DFT results

crystal; space group; system; functional; V/N [Å3/atom]; observed
La2SnTe2; P4/nmm; -; r2SCAN meta-GGA; 34; -
B20 Er3 Ho3 Ta4; P6/mmm; -; DFT-LDA; 10; -
Ir1 Os1 Sb2 Zr2; P-4m2; -; r2SCAN meta-GGA; 21; -
As4 Cl1 Cs3 O12 Ta2; C2/m; -; r2SCAN meta-GGA; 20; -
SrCaY2Co2Ru2Si4; P2221; -; r2SCAN meta-GGA; 20; -
scheelite-type neodymium tantalate; -; -; r2SCAN meta-GGA; 14; volume 13.81 Å³/atom (diffraction)
Ag1 Se4 Ta2; Pmc21; -; r2SCAN meta-GGA; 23; -
Cu2 Mo4 O16 Sr3; P1; -; r2SCAN+U; 14; -
Co2HfTe2; P-3m1; -; r2SCAN meta-GGA; 23; -
Ca1 Cd1 Mg1 Te3; Cc; -; r2SCAN+rVV10; 37; -
Ba6 Nb4 O19 Ti4; Amm2; -; r2SCAN meta-GGA; 14; -
calcium hexaboride; Pm-3m; -; r2SCAN+rVV10; 10; volume 10.17 Å³/atom (diffraction)
Pt1 Sc2 Te2; P-3m1; -; r2SCAN meta-GGA; 28; -
Ca1 Cs2 O4 Zr1; Pbcm; spin polarization neglected; r2SCAN+rVV10; 17; -
C5 Pb2 Zr6; P-3m1; -; r2SCAN meta-GGA; 16; -
Ge2 Mg5 Pt11; P4/mmm; -; r2SCAN meta-GGA; 16; -
B2 La3 N3 Ni2; I4/mmm; -; r2SCAN+rVV10; 14; volume 14.30 Å³/atom (diffraction)
lead(II) tungstate; P213; -; r2SCAN meta-GGA; 17; PbWO4 (I41/a): volume 14.89 Å³/atom (diffraction)
In1 Sb1 Se3; P321; -; vdW-DF-cx; 27; -
Co1 Cu2 Ga7; P4/mnc; -; r2SCAN meta-GGA; 15; -
Lu2 S4 Sn1; P41212; -; r2SCAN meta-GGA; 26; -
Ca1 Nb4 O14 Si2 Sr3; P21; -; SCAN; 13; -
Co1 Pd1 Pt2; R-3m; -; r2SCAN meta-GGA; 14; -
K2Ra2BaO4; Cm; -; r2SCAN meta-GGA; 24; -
B1 C1 Na1; P63/mmc; -; r2SCAN meta-GGA; 9; -
RuGe20Te2; P-3m1; -; r2SCAN+rVV10; 23; -
Al1 Ca1 Tb1 Te4; Pnma; -; r2SCAN+rVV10; 35; -
Cu2 Ni1 S4 Si1; Fmm2; -; HSE06 hybrid DFT; 18; -
Ag3 S6 Sb2 Sc1; P-31c; -; r2SCAN+rVV10; 25; -
calcium sulfite; P21/c; -; r2SCAN meta-GGA; 14; -
InTa8W6Si14N35; P-6; -; GGA-PBEsol; 12; -
brownmillerite Ca2MnAlO5; -; -; r2SCAN+U; 12; volume 11.87 Å³/atom (diffraction)